Simulation summary

When hexagonal CrNiSb (P-62m) ((0001) biaxial strain, ε = +1%) is calculated with DFT (PBEsol), the calculated energy band gap is 0.00 eV.
We ran DFT-LDA on trigonal ordered Mg0.5Zn0.5O (P3m1) ((0001) plane strained biaxially by +3%, remaining dimensions unchanged) and found that its direction-averaged hole mass mh (harmonic mean) is 1.056 m0, its E(ε) − E(0) is 20.11 meV atom⁻¹ and its ⟨σ∥⟩ (tension positive) is 9.074 GPa.
When rocksalt scandium monoarsenide ((001) biaxial strain, ε = -2%) is calculated with PET-OMat-S (machine-learned potential), the atomic volume is 20.0 A^3/atom. When unstrained ScAs (Fm-3m) is measured, the volume is 20.39 Å³/atom (diffraction).
When orthorhombic strontium diiodide (Pnma) (under uniaxial strain of +0.75% in the [100] direction) is calculated with DFT (PBEsol), the calculated direct band gap is 3.558 eV.